{"formula": "K2MnI6", "sg": "Fm-3m", "xc": "N12", "maximum site-projected spin moment [Bohr magnetons]": 2.941}
{"formula": "Co4Pt2Cu", "sg": "R-3m, No. 166", "xc": "EAM (force field)", "elastic stiffness coefficient c44 [GPa]": 50.38, "polycrystalline Poisson's ratio ν (Hill average)": 0.355, "longitudinal sound speed in the polycrystalline material [km s⁻¹]": 4.282, "polycrystalline shear wave velocity [km s⁻¹]": 2.028, "ΘD (elastic) [K]": 294.1}
{"formula": "Sc3CoAu2", "sg": "P4/mmm, No. 123", "case": "point defect Zn_Au, x_Zn = 12.5%", "xc": "DFT-PBEsol", "unit cell dimension a [Å]": 3.222, "lattice parameter c [Å]": 10.05, "average bond length at the dopant site (14 nearest neighbors) [Å]": 3.045, "volumetric strain based on volume per atom [%]": -0.560}
{"formula": "In4Al2N3P3", "sg": "Cm, No. 8", "case": "point defect Se_P (next to 2 Al and 2 In), 1 out of 9", "xc": "hybrid DFT (HSE06)", "density of states within about 0.4 eV of the Fermi energy [states/eV per atom]": 0.059}
{"formula": "MgScAlO4", "sg": "Imma, No. 74", "case": "point defect Vac_Sc^{0}, calculated in a cell of 28 atoms", "xc": "vdW-DF-cx", "net magnetic moment of the simulation cell (spin only) [Bohr magnetons]": 3, "maximum site-projected spin moment [Bohr magnetons]": 0.572}
{"formula": "Ge2Si", "sg": "Cm, No. 8", "case": "point defect Vac_Ge^{0} (site 1 of 8), Ge-rich limit, 72-atom supercell", "xc": "hybrid DFT (HSE06)", "remark": "doubtful: it includes the strain energy of another functional's geometry", "defect formation enthalpy ΔHf [eV]": 3.49}
{"formula": "ordered Cs0.5Li0.5I", "sg": "Immm, No. 71", "case": "(100)-oriented surface, 11.7 Å thick film", "xc": "DFT-PBEsol", "E_vac − E_CBM [eV]": 1.85}
{"formula": "Mg4PdZn2", "sg": "R-3m, No. 166", "xc": "DFT (LDA)", "density of states within about 0.4 eV of the Fermi energy [states/eV per atom]": 0.333}
{"formula": "rock-salt KBr", "case": "(001)-oriented surface, 13.1 Å thick film", "xc": "DFT (r2SCAN)", "E_vac − E_CBM [eV]": 1.15, "experimental value": "KBr (Fm-3m): electron affinity 0.9 eV (published photoelectric threshold minus luminescence-excitation gap)"}
{"formula": "NiC2N2S2", "sg": "C2/m, No. 12", "case": "point defect N_S^{0}, pure-element reservoirs, 42-atom supercell", "xc": "vdW-DF", "remark": "doubtful: it includes the strain energy of another functional's geometry", "defect formation enthalpy ΔHf [eV]": 1.50}
{"formula": "CaLaFeSnO6", "sg": "Pc", "case": "Cl substituting for O (site 6 of 6), 1 in 24", "xc": "DFT-PBEsol", "remark": "not the ground state", "net magnetic moment of the simulation cell (spin only) [Bohr magnetons]": 19, "maximum site-projected spin moment [Bohr magnetons]": 3.814}
{"formula": "Mg6YTi", "sg": "P4/mmm", "case": "La substituting for Y, 1 in 4", "xc": "DFT-PBEsol", "remark": "doubtful", "density of states within about 0.4 eV of the Fermi energy [states/eV per atom]": 0.847, "net magnetic moment of the simulation cell (spin only) [Bohr magnetons]": 8.033}
{"formula": "Ag2Cr2SnS6", "sg": "C2/m, No. 12", "case": "(010)-oriented surface, 10.7 Å thick film", "xc": "hybrid DFT (HSE06)", "net spin moment [μB/atom]": 0.55}
{"formula": "CoRh3Te4Br4", "sg": "R3m, No. 160", "xc": "rVV10", "K0 [GPa]": 36}
{"formula": "CuRhF6", "sg": "R-3, No. 148", "case": "point defect Al_Rh, 1 out of 4", "xc": "TASK", "net magnetic moment of the simulation cell (spin only) [Bohr magnetons]": 8, "maximum site-projected spin moment [Bohr magnetons]": 0.980}
{"formula": "Ti2WNi", "sg": "Fm-3m", "case": "neutral Ni-on-W antisite, 32-atom cell", "xc": "DFT-PBEsol", "density of states within about 0.4 eV of the Fermi energy [states/eV per atom]": 0.774}
{"formula": "ordered W0.5Mo0.5S1.5Se0.5", "sg": "Pm, No. 6", "case": "isolated sheet, 1-layer-thick film", "xc": "PBE0@PBE", "calculated Eg^dir [eV]": 2.971}
{"formula": "Sc4NiCu3", "sg": "P4/mmm, No. 123", "case": "point defect Vac_Ni^{0}, calculated in a cell of 32 atoms", "xc": "HISS", "density of states within about 0.4 eV of the Fermi energy [states/eV per atom]": 0.528}
{"formula": "ordered Mg2.5Zn0.5In", "sg": "C2/m, No. 12", "case": "point defect Vac_In^{0}, calculated in a cell of 32 atoms", "xc": "HSE12s", "density of states within about 0.4 eV of the Fermi energy [states/eV per atom]": 0.362}
{"formula": "K2NaCdF6", "sg": "I4/m, No. 87", "case": "point defect Vac_F^{0} (2-fold site), pure-element reservoirs, 30-atom supercell", "xc": "r2SCAN+SOC", "defect formation enthalpy ΔHf [eV]": 0.84}
{"formula": "Hf4S3Se3Te2", "sg": "P3m1", "case": "neutral Hf vacancy (site 3 of 4), 36-atom cell", "xc": "rev-vdW-DF2", "density of states within about 0.4 eV of the Fermi energy [states/eV per atom]": 0.155}
{"formula": "Ag5Cu", "sg": "P4/mmm", "xc": "hybrid DFT (HSE06)", "calculated electronic band gap [eV]": 0.00}
{"formula": "SnF3", "sg": "Fm-3m, No. 225", "case": "point defect Si_Sn (site 2 of 2), 1 out of 8", "xc": "mBEEF", "remark": "doubtful: it includes the strain energy of another functional's geometry", "substitution energy E_sub [eV]": 1.29}
{"formula": "YbPdIr", "sg": "Imma", "xc": "DFT (r2SCAN)", "remark": "doubtful: two programs disagree under PBEsol", "ΔHf [eV/atom]": -0.82}
{"formula": "Ta7Ni6", "sg": "R-3m", "case": "(10-11) surface, 8.3 Å film", "xc": "r2SCAN+rVV10", "specific surface energy [J/m^2]": 3.35}
{"formula": "TiNiSi", "sg": "P-62m, No. 189", "xc": "hybrid DFT (HSE06)", "density of states within about 0.4 eV of the Fermi energy [states/eV per atom]": 0.372}
{"formula": "Ag2WSe4", "case": "vanadium incorporated on the tungsten sublattice in a sheet, 1 out of 4", "xc": "DFT (r2SCAN)", "unit cell dimension a [Å]": 6.005, "vertical distance between the top and bottom atoms [Å]": 2.980, "average bond length at the dopant site (4 nearest neighbors) [Å]": 2.317, "ΔA_atom/A_atom [%]": -0.799}
{"formula": "Ta4WRu", "sg": "P4/mmm", "case": "(110) surface, 6.8 Å film", "xc": "optB88-vdW", "remark": "doubtful: it includes the strain energy of another functional's geometry", "specific surface energy [J/m^2]": 3.07}
{"formula": "ZrNi3Zn2", "sg": "P-3m1, No. 164", "case": "(10-10)-oriented surface, 3.6 Å thick film", "xc": "DFT (r2SCAN)", "calculated electronic band gap [eV]": 0.00}
{"formula": "Y3Au2Ge4", "sg": "C2/m, No. 12", "case": "(010)-oriented surface, 6.6 Å thick film", "xc": "DFT (LDA)", "remark": "doubtful: it includes the strain energy of another functional's geometry", "specific surface energy [J/m^2]": 1.36}
{"formula": "α-SnS", "sg": "Pnma", "case": "Co substituting for Sn, 1 in 16", "xc": "SOGGA11", "remark": "doubtful: the moment doesn't fit the electron count, so bands are partly filled on this k-mesh", "net magnetic moment of the simulation cell (spin only) [Bohr magnetons]": 2.867, "maximum site-projected spin moment [Bohr magnetons]": 2.188}
{"formula": "MnFe2Ni", "sg": "I4/mmm, No. 139", "case": "(100)-oriented surface, 6.9 Å thick film", "xc": "HISS", "remark": "doubtful: it includes the strain energy of another functional's geometry", "specific surface energy [J/m^2]": 1.06}